With vdW-DF3-opt2, we obtain for crocoite (PbCrO<sub>4</sub>) a lattice constant a of 6.808 Å, a lattice constant b of 7.441 Å, a lattice constant c of 8.729 Å and a cell angle β of 127.28 degrees. When it is measured, b = 7.41, c = 6.779 Å (monazite-type monoclinic, 300 K, P21/n setting, powder XRD, on the paper's own axes).

Calculations on orthorhombic VIr with BLYP yield an energy of formation of -0.56 eV/atom.

With SCAN, we obtain for rock-salt HoN a volume of 14.2 Å³/atom. Measurements on it find a volume of 14.47 Å³/atom (diffraction).

Calculations on RbSn<sub>2</sub>Br<sub>5</sub> (I4/mcm) with rVV10 yield a lattice constant a of 8.451 Å and a lattice constant c of 14.481 Å. In the lab, it shows a = 8.433, c = 14.735 Å (tetragonal, (NH4)Pb2Br5 type, 295 K, neutron powder diffraction).